DFT results

CsGeI2Br (space group Pm) / r²SCAN+rVV10 / density-of-states mass of the electrons 0.36 mₑ / electron mass in the lightest direction 0.07 mₑ / electron mass in the heaviest direction 1.06 mₑ / electrons' distance to the next band at their edge 0.12 eV / density-of-states mass of the holes 0.11 mₑ / hole mass in the lightest direction 0.07 mₑ
SrBiO2Br (space group Cmcm) / DFT (r2SCAN) / electronic permittivity by r2SCAN 4.17
Bi(HF2)F4 (space group P-1) / r²SCAN+rVV10 / volume 12.4 Å³/atom
Na2SO4 (space group I-4) / DFT (r2SCAN) / energy of formation -1.88 eV/atom; vs measured: Na2SO4 (Fddd): formation enthalpy -1384.5 kJ/mol (298 K)
SrTiCl6 (space group P1) / r²SCAN+rVV10 with independent particles and HSE06's gap, at 589 nm / birefringence at 589 nm, if that lies below the direct gap 0.079 / refractive index at 589 nm, if that lies below the direct gap 2.04
HoPd2Si2 (space group I4/mmm) / r²SCAN, at 300 K with vibrations / volume at 300 K with vibrations by r2SCAN 16.99 Å³ per atom; vs measured: volume 17.34 Å³/atom (diffraction)
pyrochlore Lu2Sn2O7, temperature: 300 / Boltzmann equation in r²SCAN / mean lattice thermal conductivity in r2SCAN at 300 K 2.25 W/(m K) / lattice thermal conductivity in its worst direction at 300 K by the Boltzmann equation in r2SCAN 2.25 W/(m K) / ratio of the best direction's lattice thermal conductivity to the worst's at 300 K by the Boltzmann equation in r2SCAN 1.00 / mean width of the phonons, as a share of their frequency, in r2SCAN at 300 K 5.2 % / share of the lattice thermal conductivity that is tunnelling between modes at 300 K by the Boltzmann equation in r2SCAN 26 %
Lu2O2IBr (space group R-3m) / hybrid DFT (HSE06) / computed least direct gap 3.09 eV
Pt3B2 (space group R-3c) / DFT (LDA) / reflectance at 58.4 nm by TDDFT 18.3 % / reflectance at 30.4 nm by TDDFT 2.49 % / depth of absorption at 58.4 nm by TDDFT 5.5 nm / depth of absorption at 30.4 nm by TDDFT 10.7 nm
Ca2LaPd2 (space group R-3) / DFT (r2SCAN) / volume 27.1 Å³/atom
LuCoSi3 (space group Cmmm) / DFT (r2SCAN) / density 6.77 g/cm³ / cohesive energy 5.21 eV/atom / states at Fermi level 0.44 per eV per atom
tetragonal HfH2 / DFT-PBEsol / phonon-limited resistivity at 300 K along the best direction 11.76 μΩ cm / ratio of the highest to the lowest resistivity by direction 1.02 / resistivity at 300 K of a square wire 8 nm wide 32.0 μΩ cm
Sr2SiP4 (space group I-42d) / DFT (r2SCAN) / mean electron mass 0.89 m_e
NeAs2 (space group P63/mmc) / hybrid DFT (HSE06) / computed band gap 2.21 eV
MgSeS (space group P2_13) / hybrid DFT (HSE06) / computed band gap 3.01 eV
Cu5Al4Si (space group C2/m) / DFT (r2SCAN) / net moment 0.00 μB/atom